{"formula": "cubic magnesium germanide", "xc": "MS2", "computed band gap [eV]": 0.3, "expt.": "band gap 0.57 eV (optical indirect gap)"}
{"formula": "WMoN2", "sg": "Cc", "case": "-1% biaxial strain in the (001) plane", "xc": "r²SCAN", "computed band gap [eV]": 0.0}
{"formula": "quartz-type germania", "case": "+1.5% uniaxial strain along [1-100]", "xc": "HSE06@PBE", "computed band gap [eV]": 5.3, "expt.": "unstrained GeO2 (hexagonal, quartz type, P3121): band gap 6.6 eV"}
{"formula": "Ga2AlPAs2", "sg": "I-4m2", "case": "+1.5% uniaxial strain along [100], other dimensions held", "xc": "PBE0@PBE", "computed band gap [eV]": 2.6}
{"formula": "spinel CdIn2O4", "sg": "Fd-3m", "xc": "GLLB-SC", "computed band gap [eV]": 2.6}
{"formula": "MoSeTe", "sg": "P-3m1", "case": "+0.5% biaxial strain in the (0001) plane", "xc": "LDA", "computed band gap [eV]": 0.4}
{"formula": "Ag4CuAl5", "sg": "P-6m2", "case": "-0.75% uniaxial strain along [0001]", "xc": "LDA", "computed band gap [eV]": 0.0}
{"formula": "InGaSb2", "sg": "P3m1", "xc": "r2SCANh", "remark": "doubtful: the step to a band edge, which was taken from another method's bands, may not hold here", "computed band gap [eV]": 0.4, "expt.": "Ga0.5In0.5Sb (alloy, F-43m): band gap 0.34 eV"}
{"formula": "NbTaV2O8", "sg": "Pm", "case": "+1.5% biaxial strain in the (001) plane", "xc": "revPBE", "computed band gap [eV]": 0.0}
{"formula": "BaTiO2S", "sg": "Pm", "case": "-1.6% uniaxial strain along [010]", "xc": "HSE06", "computed band gap [eV]": 2.8}
{"formula": "H4MgO2Cl2", "sg": "C2/m", "xc": "HSEsol", "computed band gap [eV]": 6.7}
{"formula": "In3GaO6", "sg": "R3", "case": "+2.4% biaxial strain in the (0001) plane", "xc": "HSEsol", "computed band gap [eV]": 2.3}
{"formula": "CdHgS2", "sg": "P-4m2", "case": "-2.25% biaxial strain in the (001) plane, other dimensions held", "xc": "HSE06", "computed band gap [eV]": 1.0}
{"formula": "corundum-type gallium(III) oxide", "xc": "PBE", "computed band gap [eV]": 2.3, "expt.": "band gap 5.1 eV (α, corundum)"}
{"formula": "HfZr2TiO8", "sg": "Pmm2", "xc": "LDA", "computed band gap [eV]": 2.7}
{"formula": "NbMnCoIn", "sg": "F-43m", "xc": "PBEsol", "computed band gap [eV]": 0.0}
{"formula": "ZrMoN2", "sg": "P-3m1", "case": "at 7.5 GPa", "xc": "revTPSS", "computed band gap [eV]": 0.0}
{"formula": "Sb2Cl3Br3", "sg": "Pm", "case": "on the lattice of Ru2Cl3Br3", "xc": "HSE03", "computed band gap [eV]": 0.8}
{"formula": "ZrSi3O8", "sg": "P3", "case": "+1.6% uniaxial strain along [0001]", "xc": "HSE06@PBE", "computed band gap [eV]": 6.7}
{"formula": "YSc2N3", "sg": "P4/mmm", "case": "+1.5% biaxial strain in the (100) plane, other dimensions held", "xc": "HSE06", "computed band gap [eV]": 0.9}
{"formula": "AlGaN2", "sg": "P3m1", "case": "on the lattice of AlInN2", "xc": "GW (G0W0 from PBE)", "computed band gap [eV]": 2.5}
{"formula": "BiNbSe4", "sg": "P-6m2", "xc": "r2SCAN+rVV10", "computed band gap [eV]": 0.0}
{"formula": "AlB3N4", "sg": "P-43m", "case": "+1.5% uniaxial strain along [111]", "xc": "GW (G0W0 from PBEsol)", "computed band gap [eV]": 5.0}
{"formula": "antifluorite sodium selenide", "case": "+2% uniaxial strain along [001]", "xc": "GW (G0W0 from PBE)", "computed band gap [eV]": 3.4}
{"formula": "RbAuC2N2", "sg": "R-3", "case": "+1.6% biaxial strain in the (0001) plane, other dimensions held", "xc": "HSE06@PBE", "computed band gap [eV]": 4.4}
{"formula": "InGaSe2", "sg": "I4/mcm", "case": "+1.6% uniaxial strain along [100]", "xc": "TASK", "computed band gap [eV]": 0.2}
{"formula": "zinc-blende GaAs", "sg": "F-43m", "xc": "GW (G0W0 from PBE)", "computed band gap [eV]": 0.6, "expt.": "band gap 1.42 eV (sphalerite, 298 K)"}
{"formula": "La4Zr3O12", "sg": "R-3", "case": "+1% biaxial strain in the (0001) plane, other dimensions held", "xc": "PBEsol", "computed band gap [eV]": 3.8}
{"formula": "P2CO5", "sg": "Imm2", "xc": "r²SCAN", "computed band gap [eV]": 0.0}
{"formula": "cesium sodium lanthanum chloride (Cs2NaLaCl6)", "sg": "P4/mmm", "case": "P4/mmm order with 33% unlike pairs", "xc": "HSE06@PBE", "computed band gap [eV]": 4.5}
{"formula": "SiGe", "sg": "Imm2", "xc": "HSE06@PBE", "computed band gap [eV]": 1.1, "expt.": "Si0.5Ge0.5 (alloy, amorphous): optical gap 1.45 eV (film, hydrogenated a-Si,Ge:H, about 50 at.% Ge, glow discharge, Tauc plot)"}
{"formula": "PtCuNi", "sg": "F-43m", "xc": "r2SCAN+rVV10", "computed band gap [eV]": 0.0}